First-principles data

## KNp2Se6 (space group Immm)
r²SCAN+rVV10 results
cell volume per atom: 27.9 Å³ per atom
observed: volume 26.72 Å³/atom (296 K, diffraction)